Crystal; Space group; System; Method; Remark; Result; measured
Pd3Cu2In2; R-3m; -0.5% biaxial strain in the (0001) plane; GGA-PBEsol; -; "DOS near E_F (about ±0.2 eV) 0.356 states/eV per atom; strain energy 0.724 meV per atom; mean in-plane normal stress in the tension-positive convention -1.520 GPa"; -
CsTiSe2; C2/c; -2% biaxial strain in the (100) plane; WC; -; total magnetic moment per atom 0.25 μB/atom; -
delta′-dititanium nitride; I41/amd, #141; -1.2% uniaxial strain parallel to [001]; LDA; -; DOS near E_F (about ±0.2 eV) 0.454 states/eV per atom; -
HfTaGe; I4/mmm; -; HSE; -; atomic volume 18.3 Å³ per atom; -
Se2TaZr; P63/mmc, #194; -; SevenNet-l3i5 (machine-learned potential); -; "shear modulus (VRH average) 30.67 GPa; E_VRH 83.73 GPa; stiffness matrix element C11 171.3 GPa; stiffness matrix element C12 74.98 GPa; stiffness matrix element C13 37.41 GPa; stiffness matrix element C33 302.3 GPa"; -
F7PPb; P-1, #2; -; r²SCAN+rVV10+SOC; -; theoretical band gap E_g 5.66 eV; -
C2Nb2Zr; Immm, #71; -; r²SCAN+SOC; -; heat of formation -0.79 eV per atom; -
Nb2S6W; P-6m2, #187; -; r²SCAN+D3(BJ); -; DOS near E_F (about ±0.2 eV) 0.580 states/eV per atom; -
Hf2TeSeH2Br2; Pm; -; rev-vdW-DF2; -; "strong-absorption onset (α = 10 μm⁻¹) 2.051 eV; R(589 nm) 36.30 %; RI at 589 nm 3.928; optical extinction coefficient at a wavelength of 589 nm 0.615; RI at 193 nm 1.928; optical extinction coefficient at a wavelength of 193 nm 2.044"; -
half-Heusler GePtTi; -; -; DD-RSH-CAM; -; theoretical band gap E_g 1.42 eV; -
NbNiPt2; I4/mmm, #139; -; r²SCAN; -; heat of formation -0.63 eV per atom; -
CoNi4Ru2Al4; P3m1; +1.5% shear strain between [11-20] and [1-100]; MACE-MPA-0 (machine-learned potential); -; "strain energy 0.478 meV per atom; shearing stress (τ) 0.784 GPa"; -
Al2CuYZn; I4mm, #107; -; OFR2; doubtful: it includes the strain energy of another functional's geometry; heat of formation -0.47 eV per atom; -
LaAu2CuGa2; P-3m1; -; r²SCAN; -; atomic volume 19.8 Å³ per atom; -
FNa3Te; Pm-3m, #221; biaxially strained by +1.5% in the (001) plane, cell otherwise fixed; LMBJ; -; hole conductivity effective mass (directional harmonic mean) 1.148 mₑ; -
Ba2O6SeZn; Fm-3m, #225; +2.4% [001] uniaxial strain, lateral dimensions fixed; HSE; -; theoretical band gap E_g 1.23 eV; -
AlIn3Sr4; Pmm2, #25; strained +3.6% in shear between [100] and [001]; r²SCAN; -; theoretical band gap E_g 0.00 eV; -
Zr2Nb2Ge3; C2/m; -; r²SCAN; -; atomic volume 18.5 Å³ per atom; -
Cu2NiSc2; I4/mmm, #139; -; r²SCAN+rVV10; -; heat of formation -0.34 eV per atom; -
Ag2IrMn3; Pm, #6; (001) plane strained biaxially by -2%; HSE; -; total magnetic moment per atom 0.71 μB/atom; -
Cd4MgIn3; R-3m; -; GGA-PBEsol; -; "mass density 7.327 g/cm3; mean nearest-neighbour distance 3.066 angstrom; cell length a 5.089 angstrom; unit-cell parameter c 24.81 angstrom; avg. 1NN shell distance (Cd site) 3.248 angstrom"; -
mercury(II) cyanamide; P21/c, #14; at 2 GPa; rev-vdW-DF2; -; atomic volume 14.7 Å³ per atom; HgCN2 (P21/c) at ambient pressure: volume = 15.25 Å³/atom (diffraction)
CoIrW2; Pmma, #51; (010) plane strained biaxially by -1.5%; r²SCAN; -; "DOS near E_F (about ±0.4 eV) 0.723 states/eV per atom; strain energy 13.18 meV per atom; mean in-plane normal stress in the tension-positive convention -9.973 GPa"; -
ClHgI3In2Pb; P1, #1; ordering with Cm symmetry, 42% of pairs unlike; HSE; -; theoretical band gap E_g 1.47 eV; -
KWOsO6; P312; -; TM; -; total magnetic moment per atom 0.33 μB/atom; -
Co2WSi2; I4/mmm; -; PET-OMat-S (machine-learned potential); -; "shear modulus (VRH average) 84.16 GPa; E_VRH 223.8 GPa; stiffness matrix element C11 316.7 GPa; stiffness matrix element C12 182.8 GPa; stiffness matrix element C13 152.3 GPa; stiffness matrix element C33 362.1 GPa"; -
Ge2Y; C2/m, #12; -; r²SCAN; -; "DOS near E_F (about ±0.2 eV) 0.411 states/eV per atom; ΔE relative to the AlB2-type structure -50.62 meV per atom"; -
Nb6CoRh; Pm-3; -; r²SCAN; -; "R(589 nm) 67.78 %; RI at 589 nm 3.770; optical extinction coefficient at a wavelength of 589 nm 4.905; RI at 193 nm 1.477; optical extinction coefficient at a wavelength of 193 nm 2.887"; -
C12H12N2Te2; P-1; at 1 GPa; r²SCAN-L; -; theoretical band gap E_g 1.34 eV; -
GaNiPdSc; F-43m, #216; -; LDA; -; heat of formation -0.74 eV per atom; -
GaNTi3; Cmcm, #63; -; r²SCAN; without LO-TO splitting; maximum zone-center phonon frequency (no LO-TO splitting) 598 cm⁻¹; -
Mo6Ti7; R-3m, #166; -; r²SCAN; -; heat of formation 0.00 eV per atom; -